{"formula": "monoclinic AgH₄AsO₄", "sg": "P2/m", "xc": "PBE+D3(BJ)", "mean distance from the As site to its 6 nearest neighbours [Å]": 2.186}
{"formula": "spinel magnesium gallate", "sg": "Fd-3m", "case": "+2% biaxial strain in the (001) plane", "xc": "PBE", "volume [Å³ per atom]": 11}
{"formula": "orthorhombic TlAlPAs", "sg": "Pmm2", "xc": "PET-OMAD-S (machine-learned potential)", "shear modulus (Hill average) [GPa]": 28.05, "Young's modulus (Hill average) [GPa]": 73.04, "Poisson's ratio (Hill average)": 0.302, "longitudinal speed of sound in a polycrystal [km/s]": 4.188, "transverse speed of sound in a polycrystal [km/s]": 2.230, "elastic Debye temperature [K]": 254.3}
{"formula": "orthorhombic TiGeO₄", "sg": "Cmmm", "case": "on the lattice of ZrGeO4", "xc": "PET-MAD-S 1.6 (machine-learned potential)", "lowest optical phonon at the zone centre (negative if imaginary) [cm⁻¹]": -149.2}
{"formula": "rhombohedral TiCr₃O₆", "sg": "R3", "case": "-1% uniaxial strain along [1-100]", "xc": "PBEsol", "density of states within about 0.2 eV of the Fermi level [states/eV per atom]": 0.375, "spin polarisation near the Fermi level [%]": -99.78, "largest spin moment on one atom [μB]": 2.147, "energy relative to the unstrained cell [meV/atom]": 0.478, "uniaxial stress, positive in tension [GPa]": -1.532}
{"formula": "rhombohedral zinc germanium nitride", "sg": "R-3m", "case": "+1.5% biaxial strain in the (10-10) plane", "xc": "HSE06@PBE", "calculated smallest direct gap [eV]": 1.718, "observed": "unstrained ZnGeN2 (Pna21): band gap 3.2 eV"}
{"formula": "Ga2BAs3", "sg": "Imm2", "case": "-1% biaxial strain in the (010) plane", "xc": "LDA", "energy relative to the unstrained cell [meV/atom]": 2.387, "mean in-plane stress, positive in tension [GPa]": -2.054}
{"formula": "h-boron nitride", "sg": "P6₃/mmc", "case": "-3% biaxial strain in the (0001) plane", "xc": "rev-vdW-DF2", "volume [Å³ per atom]": 8, "observed": "unstrained BN (P63/mmc): volume 9.04 Å³/atom (diffraction)"}
{"formula": "trigonal ordered W₀.₅Mo₀.₅Al₅", "sg": "P312", "xc": "PBE+rVV10L", "density of states within about 0.4 eV of the Fermi level [states/eV per atom]": 0.182}
{"formula": "monoclinic NaGeI₃", "sg": "P2₁/m", "xc": "PBEsol", "remark": "doubtful: it relaxed to a cell whose proportions differ from the given one's by over 8%", "formation energy [eV per atom]": -1.0}
{"formula": "cubic LaCd", "sg": "Pm-3m", "case": "on the lattice of LaZn", "xc": "PBEsol", "density of states within about 0.2 eV of the Fermi level [states/eV per atom]": 1.113, "mean Fermi velocity [10⁵ m/s]": 4.209}
{"formula": "InCu7O4", "sg": "C2/m", "xc": "MACE-MPA-0+D3(BJ) (machine-learned potential)", "volume [Å³ per atom]": 14}